DFT results

| crystal | space group | system | method | volume [Å^3/atom] | expt. |
|---|---|---|---|---|---|
| Hf3 Ni2 Si3 | No. 63 | +0.8% equibiaxial strain in (010) | DFT (PBEsol) | 15.0 | unstrained Hf3 Ni2 Si3 (Cmcm): volume = 15.35 Å³/atom (diffraction) |